Calculated properties

RePt3O6 (No. 65); hybrid DFT (HSE06); lowest optical phonon at the zone centre (negative if imaginary) 137.5 cm⁻¹
V2PdAu (No. 123); DFT (LDA); lowest optical phonon at the zone centre (negative if imaginary) 51.79 cm⁻¹
BaAsTe2F (No. 12); rVV10; lowest optical phonon at the zone centre (negative if imaginary) -43.71 cm⁻¹
MgCo4Ga3 (R-3m); PET-OMat-S (machine-learned potential); lowest optical phonon at the zone centre (negative if imaginary) 125.2 cm⁻¹
GeSi7C2 (Cm); PET-OMat-S (machine-learned potential); lowest optical phonon at the zone centre (negative if imaginary) 121.5 cm⁻¹
antiperovskite Ba3SnO (Pm-3m), +3% uniaxial strain along [001], other dimensions held; DFT (r2SCAN) (remark: doubtful: differences from other cells or methods may come from unequal k-meshes, smearings or other settings); lowest optical phonon at the zone centre (negative if imaginary) 39.04 cm⁻¹
Rb2TeO4 (rubidium tellurate) (No. 139); DFT-PBEsol; lowest optical phonon at the zone centre (negative if imaginary) 95.19 cm⁻¹; mean electronic relative permittivity 3.798; long-wavelength refractive index (mean over directions) 1.949
Au7Ag2In2 (C2/m); MACE-MPA-0 (machine-learned potential); lowest optical phonon at the zone centre (negative if imaginary) 21.93 cm⁻¹
SrHgS2O8 (No. 148); SevenNet-l3i5 (machine-learned potential); lowest optical phonon at the zone centre (negative if imaginary) 40.23 cm⁻¹
Pd2AuSn (No. 123); hybrid DFT (HSE06) (remark: doubtful: it relaxed to a cell whose proportions differ from the given one's by over 8%); lowest optical phonon at the zone centre (negative if imaginary) 52.64 cm⁻¹
C12H10Br2ZnN2O4 (No. 2); rVV10; lowest optical phonon at the zone centre (negative if imaginary) 23.40 cm⁻¹
TaWN2 (P-6m2); PET-OMat-S (machine-learned potential); lowest optical phonon at the zone centre (negative if imaginary) 117.2 cm⁻¹
Mn2HfTeO8 (Cmmm); MACE-MPA-0 (machine-learned potential) (remark: doubtful: it relaxed to a cell whose proportions differ from the given one's by over 8%); lowest optical phonon at the zone centre (negative if imaginary) 80.49 cm⁻¹
Be4FeSi (No. 216); PET-OMat-S (machine-learned potential); lowest optical phonon at the zone centre (negative if imaginary) 256.2 cm⁻¹
LaY4 (No. 87); hybrid DFT (HSE06); lowest optical phonon at the zone centre (negative if imaginary) 44.24 cm⁻¹
Ta2NbGa2 (P4/mbm); hybrid DFT (HSE06); lowest optical phonon at the zone centre (negative if imaginary) 74.61 cm⁻¹
cubic Na3SbSe4 (I-43m), at 1.5 GPa; DFT-PBEsol; lowest optical phonon at the zone centre (negative if imaginary) 61.34 cm⁻¹; birefringence (extraordinary less ordinary index) 0.000
Ti3TaRu3Co (No. 99); DFT-PBEsol; lowest optical phonon at the zone centre (negative if imaginary) 72.78 cm⁻¹
Au2AlFeO4 (No. 166); PET-OMat-S (machine-learned potential); lowest optical phonon at the zone centre (negative if imaginary) 63.07 cm⁻¹
KIrSe2 (P-3m1); SevenNet-0 (machine-learned potential); lowest optical phonon at the zone centre (negative if imaginary) 76.94 cm⁻¹
Ta4Ru2CoCu (No. 38); PET-OMat-S (machine-learned potential); lowest optical phonon at the zone centre (negative if imaginary) -55.25 cm⁻¹
Pt7Sn (Fm-3m); GFN1-xTB (tight binding); lowest optical phonon at the zone centre (negative if imaginary) 66.77 cm⁻¹
K2NaFeBr6 (No. 225); PET-OMat-S (machine-learned potential) (remark: not the ground state); lowest optical phonon at the zone centre (negative if imaginary) -38.99 cm⁻¹
TiAg5 (No. 65); DFT-PBEsol; lowest optical phonon at the zone centre (negative if imaginary) 92.95 cm⁻¹
AuSbSn (No. 166); PET-OMat-S (machine-learned potential); lowest optical phonon at the zone centre (negative if imaginary) 11.90 cm⁻¹
HgMn3S2Te2 (No. 160); MACE-MPA-0 (machine-learned potential); lowest optical phonon at the zone centre (negative if imaginary) 25.91 cm⁻¹
InAl4N5 (No. 44); DFT-PBEsol; lowest optical phonon at the zone centre (negative if imaginary) 122.5 cm⁻¹; mean electronic relative permittivity 5.199; long-wavelength refractive index (mean over directions) 2.280; vs lab value: Al0.8In0.2N (alloy, P63mc): electronic permittivity = 4.57 (film, in the basal plane, 300 K, spectroscopic ellipsometry)
ScPdNS (No. 123); PET-OMat-S (machine-learned potential); lowest optical phonon at the zone centre (negative if imaginary) -103.1 cm⁻¹
ScCuTe2 (No. 166); HISS; lowest optical phonon at the zone centre (negative if imaginary) -32.30 cm⁻¹
Sr2SnGeP4 (I-4); MACE-MPA-0 (machine-learned potential); lowest optical phonon at the zone centre (negative if imaginary) 54.50 cm⁻¹
YTa7O19 (P-6c2), +1.5% biaxial strain in the (0001) plane, other dimensions held; DFT (r2SCAN); lowest optical phonon at the zone centre (negative if imaginary) 41.42 cm⁻¹; mean electronic relative permittivity 5.077; long-wavelength refractive index (mean over directions) 2.253; birefringence (extraordinary less ordinary index) 0.040
BaIr2Cd5 (Immm); MACE-MPA-0 (machine-learned potential); lowest optical phonon at the zone centre (negative if imaginary) 41.97 cm⁻¹